Formula	Symmetry	System	Method	Remark	Result	experiment
Al3NSb2	P3m1	-	revPBE	doubtful: it includes the strain energy of another functional's geometry	E_form 0.0 eV atom⁻¹	-
ordered W0.5Mo0.5Te2	P-6m2, No. 187	-	DFT-LDA	without LO-TO splitting	highest-frequency Γ mode without LO–TO splitting 295 cm^-1	-
ordered Cd0.5Zn0.5S	P3m1, No. 156	under biaxial strain of +3% in the (0001) plane	DFT (PBE)	-	calculated energy gap 1.3 eV	-
MoNb	Cmmm, No. 65	-	DFT (r2SCAN)	-	density of states within about 0.2 eV of the Fermi energy 0.617 states/eV per atom; Fermi velocity averaged over the Fermi surface 7.692 10⁵ m/s	-
Li2RhGaO4	P-3m1	-	hybrid DFT (HSE06)	-	calculated energy gap 2.5 eV	-
TiCs2PAs	Immm, No. 71	-	DFT (PBE)	-	density of states within about 0.2 eV of the Fermi energy 0.457 states/eV per atom; spin polarisation in the vicinity of the Fermi level -6.52 %; highest spin moment of any atom 0.622 Bohr magnetons	-
RuWO4	Cmmm, No. 65	under biaxial strain of -1.5% in the (100) plane	DFT (PBE)	-	average volume per atom 11 Å^3/atom	-
ordered AlP0.75As0.25	I-42m, No. 121	-	rSCAN	-	c13 64.38 GPa; c33 132.8 GPa; c44 64.95 GPa; νH 0.258; HV (empirical estimate) 7.589 GPa; polycrystalline longitudinal sound velocity 7.530 km/s	-
ordered Sc0.25In0.75N	P-43m, No. 215	-	DFT (PBEsol)	-	calculated energy gap 1.1 eV	-
AlGaPSb	R3m, No. 160	-	DFT-LDA	doubtful	density of states within about 0.2 eV of the Fermi energy 0.028 states/eV per atom	-
Hg3Cd3S5Se	P3m1, No. 156	-	Stillinger-Weber (force field)	-	bulk modulus 63 GPa	-
SnTl2F6	P-3m1, No. 164	-	SevenNet-0 (machine-learned potential)	-	E_form -2.2 eV atom⁻¹	-
Cd2GeSiO6	R3, No. 146	-	DFT (r2SCAN)	-	static relative permittivity 12	-
HfPtSe4	-	sheet	DFT (PBEsol)	-	⟨dNN⟩ 2.554 Å; thickness t measured between outermost atomic centres 3.172 Å; a-axis lattice constant 3.705 Å; b 6.091 Å; mean bond length between the Pt site and its 6 nearest neighbours 2.532 Å	-
Co7Ti4Ge6	Im-3m, No. 229	-	DFT (r2SCAN)	-	average volume per atom 13 Å^3/atom	-
Ga2Ce	P6/mmm, No. 191	-	rSCAN	doubtful: it includes the strain energy of another functional's geometry	E_form -0.7 eV atom⁻¹	formation enthalpy = -213.3 kJ/mol, or -0.7369 eV/atom (high-temperature direct synthesis calorimetry)
AlN	F-43m	+1.5% uniaxial strain along [111]	DFT (PBE)	-	a-axis lattice constant 4.419 Å; D_calc 3.156 g/cm3; ⟨dNN⟩ 1.910 Å; minimum distance from Al to its nearest neighbors 1.910 Å; longest Al bond length in the first coordination shell 1.924 Å; mean strain normal to the load axis -0.202 %	unstrained AlN (wurtzite, P63mc): density = 3.26 g/cm³ (300 K); unstrained AlN (zincblende, F-43m): a = 4.37 Å
Nb2CN	Pmm2, No. 25	under biaxial strain of +2% in the (100) plane	DFT (r2SCAN)	-	average volume per atom 12 Å^3/atom	-
baddeleyite titania	-	under biaxial strain of +1.6% in the (001) plane	GLLB-SC	-	calculated minimum direct band gap 4.235 eV	unstrained TiO2 (anatase, I41/amd): smallest direct gap = 3.5 eV
beta-tin(II) fluoride	-	-2% [100] uniaxial strain	DFT-LDA	-	calculated minimum direct band gap 3.715 eV	-
ordered In1.5Ga0.5S3	R3, No. 146	under biaxial strain of -3% in the (0001) plane	DFT-LDA	-	calculated minimum direct band gap 0.388 eV	-
InSbSeTe2	-	atomically thin sheet	PET-OMAD-S (machine-learned potential)	without LO-TO splitting	highest-frequency Γ mode without LO–TO splitting 181 cm^-1	-
Mo2W2Nb	Fmmm, No. 69	under biaxial strain of +1% in the (100) plane	DFT (PBEsol)	-	a-axis lattice constant 3.138 Å; b 4.520 Å; c-axis lattice parameter 22.66 Å; D_calc 13.48 g/cm3; ⟨dNN⟩ 2.723 Å; minimum distance from Nb to its nearest neighbors 2.751 Å	-
Nb2YKO6	P4/mmm, No. 123	-	rVV10	-	density of states within about 0.2 eV of the Fermi energy 0.321 states/eV per atom	-